Simulation summary

With vdW-DF-cx, we obtain for the (100) surface of CaCu4Zn4 in I4/m (8.2 Å film) a density of states within about 0.2 eV of the Fermi energy of 0.329 states/eV per atom.

Calculations on the (100) Mn1 W4 surface in #87 (3.4 Å film) with HSE06 yield a density of states within about 0.2 eV of the Fermi energy of 0.685 states/eV per atom, a spin polarisation in the vicinity of the Fermi level of -35.40 % and a highest spin moment of any atom of 4.129 μB.

Calculations on YbCdSn in P-62m with r2SCAN (remark: doubtful) yield a density of states within about 0.2 eV of the Fermi energy of 0.708 states/eV per atom.

In the lab, Ge1 Mn1 (B20 cubic, P213) shows an ordered moment of 1.83 μB (for Mn, 10 K, neutron powder diffraction). Calculations on Ge1 Mn1 in #191 with r2SCAN+rVV10 yield a density of states within about 0.2 eV of the Fermi energy of 0.313 states/eV per atom, a spin polarisation in the vicinity of the Fermi level of -27.65 % and a highest spin moment of any atom of 2.470 μB.

Calculations on As1 Ga1 In4 Sb4 in #160 with r2SCAN yield a density of states within about 0.2 eV of the Fermi energy of 0.033 states/eV per atom.

With MGGAC, we obtain for the (100) C1 Ta2 Zr1 surface in #65 (7.2 Å film) a density of states within about 0.2 eV of the Fermi energy of 0.761 states/eV per atom.

With HSE06, we obtain for Pt1 Si1 in #140 a density of states within about 0.2 eV of the Fermi energy of 0.138 states/eV per atom.

With PBEsol, we obtain for the (110) Cu1 Ge1 Sr1 surface in #109 (12.1 Å film) a density of states within about 0.2 eV of the Fermi energy of 0.616 states/eV per atom.

With HSE06, we obtain for the (101) Au1 Bi2 Ca1 surface in #129 (12.6 Å film) a density of states within about 0.2 eV of the Fermi energy of 0.312 states/eV per atom.

Calculations on the (010) surface of Nb5Te in Cmmm (20.6 Å film) with r2SCAN+SOC yield a density of states within about 0.2 eV of the Fermi energy of 0.818 states/eV per atom.

With MGGAC, we obtain for the (010) Ag2 Pd3 Sn1 surface in #65 (18.4 Å film) a density of states within about 0.2 eV of the Fermi energy of 0.259 states/eV per atom.

Calculations on Co5 Ir1 in #8 with vdW-DF-cx yield a density of states within about 0.2 eV of the Fermi energy of 1.163 states/eV per atom, a spin polarisation in the vicinity of the Fermi level of -12.59 % and a highest spin moment of any atom of 1.628 μB.

With PBEsol, we obtain for the (110) surface of La8AgCu2 in C2/m (9.9 Å film) a density of states within about 0.2 eV of the Fermi energy of 1.251 states/eV per atom.

Calculations on the (001) B3 Ta1 V1 surface in #63 (7.6 Å film) with r2SCAN yield a density of states within about 0.2 eV of the Fermi energy of 0.278 states/eV per atom.

With r2SCAN+SOC, we obtain for In2 La6 N1 in #225 a density of states within about 0.2 eV of the Fermi energy of 0.746 states/eV per atom.

With r2SCAN+D3(BJ), we obtain for the (10-10) Ga1 Pd2 Sc1 surface in #194 (11.1 Å film) a density of states within about 0.2 eV of the Fermi energy of 0.628 states/eV per atom.

Calculations on the (010) surface of TiRu3P2 in Pmc21 (13.6 Å film) with r2SCAN+D3(BJ) (remark: doubtful: the average over energy may be far from the value at the Fermi level itself, and can even change the other way) yield a density of states within about 0.2 eV of the Fermi energy of 0.424 states/eV per atom.

Calculations on In3 La2 Rh2 in #12 with HSE06 yield a density of states within about 0.2 eV of the Fermi energy of 0.525 states/eV per atom.

With HSEsol, we obtain for the (100) Se surface in #63 (12.4 Å film) (remark: doubtful) a density of states within about 0.2 eV of the Fermi energy of 0.190 states/eV per atom.

Calculations on the (001) Ga4 Pt2 Y3 surface in #12 (15.4 Å film) with PBEsol yield a density of states within about 0.2 eV of the Fermi energy of 0.561 states/eV per atom.

Calculations on the (110) Mg2 Ti1 Zr2 surface in #139 (4.3 Å film) with HSE06 yield a density of states within about 0.2 eV of the Fermi energy of 0.851 states/eV per atom.

With PBEsol, we obtain for the (110) CmO2 surface in #225 (9.5 Å film) (remark: doubtful) a density of states within about 0.2 eV of the Fermi energy of 0.712 states/eV per atom and a spin polarisation in the vicinity of the Fermi level of 100 %.

Calculations on the (100) surface of In4SnTe5 in I4/mmm (8.8 Å film) with r2SCAN yield a density of states within about 0.2 eV of the Fermi energy of 0.402 states/eV per atom.

With r2SCAN, we obtain for a (100) thin film of Au2 Cu8 Si1 (about 13 Å thick (on the ordered crystal's own axes)) a density of states within about 0.2 eV of the Fermi energy of 0.266 states/eV per atom.

With r2SCAN+SOC, we obtain for the (10-10) Au1 Co2 Cu1 Sn4 surface in #164 (10.5 Å film) a density of states within about 0.2 eV of the Fermi energy of 0.696 states/eV per atom.

With PBEsol, we obtain for Al4 Cu1 Ni2 in #166 a density of states within about 0.2 eV of the Fermi energy of 0.348 states/eV per atom.

Calculations on the (10-10) Al3 Au1 La3 Si2 surface in #189 (18.7 Å film) with PBEsol yield a density of states within about 0.2 eV of the Fermi energy of 0.512 states/eV per atom.

With HSE06, we obtain for the (100) Ge1 La4 Sb1 surface in #11 (12.2 Å film) a density of states within about 0.2 eV of the Fermi energy of 0.601 states/eV per atom.

With PBEsol, we obtain for the (101) Au1 In2 Sc3 surface in #123 (12.7 Å film) a density of states within about 0.2 eV of the Fermi energy of 0.739 states/eV per atom.

With HSE06, we obtain for the (110) Cr1 N5 Ti2 Zr2 surface in #107 (4.4 Å film) (remark: not the ground state) a density of states within about 0.2 eV of the Fermi energy of 0.259 states/eV per atom, a spin polarisation in the vicinity of the Fermi level of -23.81 % and a highest spin moment of any atom of 3.094 μB.

Calculations on the (110) Cr1 Ta8 surface in #139 (20.6 Å film) with PBEsol yield a density of states within about 0.2 eV of the Fermi energy of 1.260 states/eV per atom.

With r2SCAN, we obtain for Ge2 Mn6 P1 in #189 a density of states within about 0.2 eV of the Fermi energy of 0.269 states/eV per atom, a spin polarisation in the vicinity of the Fermi level of -31.34 % and a highest spin moment of any atom of 3.379 μB.